Simulation summary

- TiGeSi2O8 in P3m1, at 20 GPa: r²SCAN hole effective mass m$_h$* harmonically averaged over directions 1.710 m₀
- AlAsInP in Pmm2, under 1.5 GPa: HSE06@PBE computed E$_g$^dir 1.727 eV
- Nb$_3$O$_8$W in P2/m, under 20 GPa: GGA-PBE electronic DOS in a window of about ±0.4 eV centered on the Fermi energy 0.397 states/eV per atom
- orthorhombic La$_2$O$_7$Ti$_2$ in Cmc2$_1$, applied [010]–[100] shear of +2.4%: HSE computed energy gap 4.4 eV [measured: unstrained La2O7Ti2 (monoclinic perovskite, P21): band gap 3.8 eV]
- GeBi2Te4, sheet, +1% biaxial strain in its plane: optB88-vdW computed E$_g$^dir 0.529 eV
- GeSi in Amm2, biaxial ε$_∥$ = +2.4%, (100) plane: PBE+SOC strain energy per atom 13.13 meV/atom, average of the two in-plane principal stresses (tension taken as positive) 3.854 GPa
- Bi$_4$IO$_4$P in C2/m: GGA-PBE ΔE$_f$ -0.8 eV per atom
- AgAu$_3$O$_2$ in R$\bar{3}$m: r2SCAN+rVV10 ΔE$_f$ 0.0 eV per atom
- CoAg2Al in R-3m: r2SCAN+rVV10 magnetic moment per atom 0.5 μB/atom
- MgO$_4$Zn$_3$ in Pmm2, +0.8% strain applied along the [100] axis: GGA-PBE effective mass of electrons 0.20 m₀
- FeO$_6$Zn$_5$ in Cm: MACE-MPA-0 (machine-learned potential) volume per atom 13 Å3/atom
- Ag2Se in Fm-3m, +1.2% biaxial strain in the (001) plane: GGA-PBE (remark: without LO-TO splitting) maximum zone-center phonon frequency (no LO-TO splitting) 74 cm-1
- Co$_2$NiRuSi$_8$ in C2/m: r²SCAN shortest Co–X distance (X in the first shell) 2.274 Å, maximum distance from Co to its first-shell neighbors 2.334 Å
- HfTiS4 in P21/m: PET-OMat-S (machine-learned potential) ΔE$_f$ -1.3 eV per atom
- Ge$_3$NiPd$_5$ in Amm2, -2.4% equibiaxial strain in (001), other strain components zero: BLYP electronic DOS in a window of about ±0.2 eV centered on the Fermi energy 0.226 states/eV per atom
- LiNaTa2O6 in P4/mmm: SevenNet-l3i5+D3(BJ) (machine-learned potential) volume per atom 12 Å3/atom
- Cl$_2$CsK in R$\bar{3}$m: r²SCAN volume per atom 37 Å3/atom
- orthorhombic GeS in Pnma: HSE06@PBE computed E$_g$^dir 1.766 eV [measured: smallest direct gap 1.6 eV (single crystal, room-temperature absorption)]
- tetragonal CaO$_3$Ti in I4/mcm, biaxial ε$_∥$ = -2.4%, (001) plane: GGA-PBE volume per atom 11 Å3/atom [measured: unstrained CaO3Ti (I4/mcm): volume 11.76 Å³/atom (298 K, diffraction)]
- Te$_2$Zr, atomically thin sheet: LDA electronic DOS in a window of about ±0.2 eV centered on the Fermi energy 0.338 states/eV per atom
- O$_6$RuSnSr$_2$ in P4/mbm: GGA-PBE computed energy gap 0.0 eV
- SnCSi6 in R3m: GFN1-xTB (tight binding) (remark: without LO-TO splitting) maximum zone-center phonon frequency (no LO-TO splitting) 503 cm-1
- Ag$_2$BrF in Amm2: GGA-PBEsol (remark: doubtful: the cell's symmetry or starting geometry may have kept it from a lower structure) electronic DOS in a window of about ±0.2 eV centered on the Fermi energy 0.099 states/eV per atom
- Cd$_3$PtSe$_3$Te in P4/mmm: r²SCAN volume per atom 23 Å3/atom